Simulation summary

Task: estimate the PBE0@PBE result for YNbO4 [P2/c].
Answer: calculated energy gap 6.11 eV
As measured, YNbO4 (monoclinic fergusonite, C2/c) has a band gap of 4.56 eV (powder, 300 K, diffuse reflectance).

Q: What does DFT-PBEsol give for aluminum substituting for silicon in chalcopyrite ZnSiAs2 [I-42d] (1/8 substitution)?
A: The substitutional energy is -0.02 eV.

Q: What does DFT-PBE give for ScAlInN3 [Cc]?
A: The V/N is 13.6 Å³/atom.

Q: What does DFT-PBEsol give for a two-dimensional crystal of Hf2PSe2Cl?
A: The lattice constant a is 3.659 Å, the length of lattice vector b is 6.390 Å, the average nearest-neighbor distance ⟨dNN⟩ is 2.565 Å, the vertical height h between the lowest and highest atoms is 3.119 Å and the average distance from Se to its 3 nearest neighbors is 2.651 Å.

Q: What does DFT-r2SCAN give for the (11-20) surface of CaCuP [P63/mmc] (8.0 Å film)?
A: The E_vac − E_CBM is 2.69 eV.

Q: What does DFT-r2SCAN give for a neutral vacant titanium site in Ti2Mo2CN [I-4m2] (30-atom simulation cell, with respect to the elemental phases) (remark: doubtful: it includes the strain energy of another functional's geometry)?
A: The formation energy is 3.31 eV.

Q: What does DFT-PBEsol give for the (11-20) surface of Cu6Zn [R-3m] (d_slab = 6.4 Å)?
A: The average DOS within approximately ±0.2 eV of the Fermi level is 0.369 states/eV per atom.

Q: What does DFT-PBEsol give for hexagonal close-packed Lu?
A: The average DOS within approximately ±0.2 eV of the Fermi level is 1.634 states/eV per atom and the Fermi-surface average of vF is 3.053 10⁵ m/s.